{"compound": "MnCd3O4", "space_group": "P4/mmm", "method": "r²SCAN", "DOS near EF (about ±0.4 eV) [states/eV per atom]": 0.035, "highest spin magnetic moment among all atomic sites [μ_B]": 4.563}
{"compound": "Pt2PdCoSi4", "space_group": "Pm, #6", "method": "WC", "remark": "doubtful: it includes the strain energy of another functional's geometry", "formation energy per atom [eV per atom]": -0.7}
{"compound": "ZrC (zirconium carbide)", "space_group": "P6_3mc, #186", "method": "RPBE", "remark": "doubtful", "DOS near EF (about ±0.2 eV) [states/eV per atom]": 0.067}
{"compound": "Hf2Ti3SiCN3", "space_group": "Imm2, #44", "system": "at 3 GPa", "method": "PBEsol", "calculated Eg [eV]": 0.0}
{"compound": "FeCoNi2", "space_group": "Fm-3m, #225", "method": "PBE", "length of lattice vector a [Å]": 5.656, "ρ_calc [g/cm³]": 8.524, "mean NN distance [Å]": 2.449}
{"compound": "CaCd2Sb2", "space_group": "P-3m1, #164", "method": "PBE", "ρ_calc [g/cm³]": 5.709, "mean NN distance [Å]": 2.985, "length of lattice vector a [Å]": 4.727, "unit cell dimension c [Å]": 7.640, "average of the 7 shortest interatomic distances from the Cd site [Å]": 3.130, "experiment": "a = 4.649, c = 7.597 Å (diffraction)"}
{"compound": "In3GaTe2Se2", "system": "2D form, +2% in-plane uniaxial strain perpendicular to the shortest lattice vector, other dimensions fixed", "method": "PBEsol", "mean NN distance [Å]": 2.642, "vertical distance between the top and bottom atoms [Å]": 5.571, "shortest Te–X distance (X in the first shell) [Å]": 2.686, "distance from Te to its farthest first-shell neighbor [Å]": 2.833}
{"compound": "TiCuAl", "space_group": "P3m1", "method": "PBE", "remark": "doubtful: differences from other cells or methods may come from unequal k-meshes, smearings or other settings", "bulk modulus B [GPa]": 105}
{"compound": "SnZnO2", "space_group": "Pm, #6", "system": "at 8 GPa", "method": "HSE06+D3(BJ)", "remark": "doubtful: the step to a band edge, which was taken from another method's bands, may not hold here", "calculated Eg [eV]": 0.0}
{"compound": "Hf3GeO8", "space_group": "Pmm2, #25", "method": "LAK", "calculated direct gap Eg,dir [eV]": 2.735}
{"compound": "PbCaZrHfO6", "space_group": "F-43m, #216", "method": "PBE", "formation energy per atom [eV per atom]": -2.8}
{"compound": "Sc2GaAl3N6", "space_group": "Cm, #8", "system": "uniaxial strain ε = +2% along [001]", "method": "SevenNet-l3i5 (machine-learned potential)", "E(ε) − E(0) [meV atom⁻¹]": 2.810, "uniaxial tensile stress (negative in compression) [GPa]": 3.740}
{"compound": "Ti3AlSi", "space_group": "Pm-3m", "method": "WC", "formation energy per atom [eV per atom]": 0.1}
{"compound": "famatinite-type Cu3AsSe4", "system": "(100)-plane biaxial strain: +1.5%", "method": "PBE", "mean atomic volume [Å³ per atom]": 22}
{"compound": "MoWS4", "system": "2D form, biaxial in-plane strain ε = +3%", "method": "PET-MAD-S 1.6+D3(BJ) (machine-learned potential)", "E(ε) − E(0) [meV atom⁻¹]": 29.37, "mean in-plane 2D stress (positive = tensile) [N/m]": 4.972}
{"compound": "SnSb (tin antimonide)", "space_group": "P4/mmm, #123", "system": "uniaxial strain ε = +0.75% along [110]", "method": "PBE", "DOS near EF (about ±0.2 eV) [states/eV per atom]": 0.569, "E(ε) − E(0) [meV atom⁻¹]": 0.129, "uniaxial tensile stress (negative in compression) [GPa]": 0.148}
{"compound": "orthorhombic ZnGeN2", "space_group": "Pna21", "method": "PBE", "calculated direct gap Eg,dir [eV]": 1.657, "experiment": "band gap 3.3 eV (orthorhombic, direct)"}
{"compound": "Pt2Ge", "space_group": "P6_3/mmc, #194", "method": "PBE", "DOS near EF (about ±0.2 eV) [states/eV per atom]": 0.532}
{"compound": "CdSnO3", "space_group": "Cm", "method": "SevenNet-0 (machine-learned potential)", "mean atomic volume [Å³ per atom]": 13}
{"compound": "GeSn5N8", "space_group": "Pm, #6", "method": "PET-OMat-S (machine-learned potential)", "minimum optical phonon frequency ω_min at the Γ point (imaginary modes negative) [cm^-1]": -155.3}
{"compound": "cubic perovskite calcium zirconate", "method": "r²SCAN", "mean atomic volume [Å³ per atom]": 14, "experiment": "volume 12.99 Å³/atom (diffraction)"}
{"compound": "WTi3Se5Te3", "space_group": "P3m1, #156", "method": "HSE06", "calculated Eg [eV]": 0.0}
{"compound": "AgIrCo2", "space_group": "P4/mmm, #123", "method": "PBEsol", "mean atomic volume [Å³ per atom]": 13}
{"compound": "Re2S3Se", "space_group": "P3m1", "system": "at 1.5 GPa", "method": "LDA", "DOS near EF (about ±0.2 eV) [states/eV per atom]": 0.858}